Computed values

* Hf2N [I41/amd]: r²SCAN enthalpy of formation -1.32 eV/atom
* PtSbI [Pmmn, #59]: r2SCAN+D3 ρ 8.33 g/cc, energy relative to the most stable decomposition products 6 meV/atom, N(EF) 0.23 per eV per atom
* Cd2Li3SbO6 [C2/m, #12]: r²SCAN theoretical energy gap 2.49 eV
* YNaSiO4 [Pnma, #62]: HSE06 theoretical direct band gap 6.22 eV, theoretical electronic band gap Eg with SOC included 6.06 eV, ρ 3.69 g/cc, energy relative to the most stable decomposition products -27 meV/atom
* AgTeO3 [P2_1/m, #11]: r²SCAN bulk modulus 82 GPa
* InZnTlF6 [Pnma, #62]: r²SCAN theoretical energy gap 4.44 eV
* BeZrI6 [Cm]: r²SCAN theoretical energy gap 2.16 eV
* Nb2GeB3 [Cmcm, #63]: r²SCAN mean atomic volume 10.9 A^3/atom
* AlAgCs2F6 [Fm-3m, #225]: r2SCAN+rVV10 mean atomic volume 16.1 A^3/atom
* Ru2ThSi2 [I4/mmm, #139]: r2SCAN+rVV10 mean atomic volume 17.1 A^3/atom
* ZrOSe [P4/nmm, #129]: r²SCAN magnetization M 0.00 μB/atom
* LaNi2 [P63/mmc]: r²SCAN mean atomic volume 16.4 A^3/atom [observed: LaNi2 (Fd-3m): volume 15.86 Å³/atom (diffraction)]
* RhTlGeSeS3 [R-3, #148]: r²SCAN mean atomic volume 26.3 A^3/atom
* SiTeSe [Cc], anion: Te: r2SCAN+rVV10 hydrolysis energy (forming H2Te) -1.06 eV per H₂O
* GaAsSe [R-3m, #166]: r²SCAN mean atomic volume 26.3 A^3/atom
* Co2Ni2Ga3 [R3], (3-2-12) surface, slab: large: r²SCAN H adsorption energy (r2SCAN) -0.73 eV, S adsorption energy (r2SCAN) -1.86 eV, r2SCAN adsorption energy of H relative to that of S 1.12 eV
* Pb2Tl2Ag [P4bm, #100], no spin: r²SCAN ρ 10.80 g/cc, energy of cohesion 2.47 eV/atom, N(EF) 0.488 per eV per atom
* BaCaSiO4 [Pnma]: r²SCAN G-modulus 41 GPa, Young's modulus (Y) 106 GPa
* HfBaLi2S4 [I-42m, #121]: r2SCAN+rVV10 bulk modulus 41 GPa
* CrSeS [Imma, #74]: r²SCAN mean atomic volume 19.7 A^3/atom
* CsSi3BP4 [P2_1/m, #11]: vdW-DF-cx theoretical energy gap 1.45 eV
* Be2MgCaTe4 [I-4, #82]: r2SCAN+rVV10 G-modulus 11 GPa, Young's modulus (Y) 31 GPa
* EuCa3Se2S2 [I4/mmm, #139]: r2SCAN+rVV10 G-modulus 40 GPa, Young's modulus (Y) 97 GPa
* ordered Sr0.4Ca0.6F2 [R-3m, #166]: r²SCAN enthalpy of formation -4.20 eV/atom
* LaW2AsO9 [C2/c]: r²SCAN G-modulus 19 GPa, Young's modulus (Y) 49 GPa
* GdGe26Si26Sb [R3m]: r²SCAN magnetization M 0.00 μB/atom
* Ca4Fe14O25 [C2]: r2SCAN+U G-modulus 64 GPa, Young's modulus (Y) 169 GPa
* SnSrAs [P4/nmm, #129]: PBEsol magnetization M 0.00 μB/atom
* ZnAs2O4 [P21/c]: derived from HSE06, and from the study of self-trapping (r2SCAN+rVV10, with the carrier's self-interaction removed), with any spin-orbit correction theoretical energy gap, corrected for any spin-orbit coupling, minus the depth of the self-trapped hole (STH) state measured from the VBM 3.49 eV
* Li7Ta11N16 [P2/m], (001) surface, slab: large: the study of adsorption in BEEF-vdW (on RPBE's structures) BEEF-vdW ensemble uncertainty in the H adsorption energy 0.18 eV
* Na15AgC8N16 [Cm, #8]: r²SCAN enthalpy of formation -0.51 eV/atom
* Al2W [I4/mmm, #139]: PBEsol enthalpy of formation 0.06 eV/atom